First-principles data

We ran MACE-MPA-0 (machine-learned potential) on ordered Hg₀.₃₇₅Zn₀.₆₂₅S [P3m1] (under biaxial strain of +2% in the (0001) plane) and found that its volume is 23.2 Å³ per atom. We ran r²SCAN+rVV10 on ReCu₂Cl₆ [R-3] (remark: not the ground state) and found that its volume is 21.2 Å³ per atom. When germanium dioxide [C2/c] (+1% (001) biaxial strain, out-of-plane dimension fixed) is calculated with PET-OMAD-S (machine-learned potential), the energy relative to the unstrained cell is 0.687 meV/atom and the mean in-plane stress, positive in tension is 0.692 GPa. We ran PBEsol on NaLaHf₂O₆ [Amm2] and found that its volume is 13.7 Å³ per atom. We ran PET-OMAD-S (machine-learned potential) on B2 RhAl [Pm-3m] (at 12 GPa) (remark: without LO-TO splitting) and found that its highest zone-center phonon frequency is 319 cm⁻¹. We ran r2SCAN on GaAl2Sb2As [Imm2] (+1% biaxial strain in the (001) plane) and found that its volume is 27.4 Å³ per atom. We ran PBEsol on YScV₂Si₄S₄ [I4mm] and found that its density of states within about 0.4 eV of the Fermi level is 0.443 states/eV per atom. When FePtPdNi [Pmmm] is calculated with WC, the net magnetic moment is 1.17 μB per atom. Measurements on unstrained AgGaS2 (I-42d) find a volume of 21.30 Å³/atom (diffraction). We ran PET-OMAD-S+D3(BJ) (machine-learned potential) on chalcopyrite silver gallium sulfide (under biaxial strain of -1% in the (001) plane) and found that its volume is 20.2 Å³ per atom. When ZrGeSi4N8 [Pm] (+3% uniaxial strain along [001]) is calculated with PBE, the volume is 12.2 Å³ per atom. We ran PBEsol on Co₂Pt₃PdSi₃ [Amm2] (+2.25% [100] uniaxial strain, lateral dimensions fixed) and found that its net magnetic moment is 0.23 μB per atom. We ran GFN1-xTB (tight binding) on NbW3S5Se3 [Pm] (+2.25% biaxial strain in the (001) plane, other dimensions held) and found that its calculated band gap is 0.00 eV. We ran PET-MAD-S 1.6 (machine-learned potential) on ordered LiBa₀.₅Sr₀.₅Br₃ [P4/mmm] and found that its lowest optical phonon at the zone centre (negative if imaginary) is -56.02 cm⁻¹. We ran r2SCAN on ordered Hg₀.₅Zn₀.₅Se [P3m1] (+1% (0001) biaxial strain, out-of-plane dimension fixed) (remark: doubtful: the gap is so narrow that the bands may be crossed or inverted) and found that its calculated smallest direct gap is 0.074 eV. When ScAlAs2 [P4/mmm] is calculated with r2SCAN, the volume is 19.7 Å³ per atom. When ordered TiVSi₁.₅Ge₀.₅ [Pmmm] is calculated with PET-OMat-S (machine-learned potential) (remark: without LO-TO splitting), the highest zone-center phonon frequency is 414 cm⁻¹.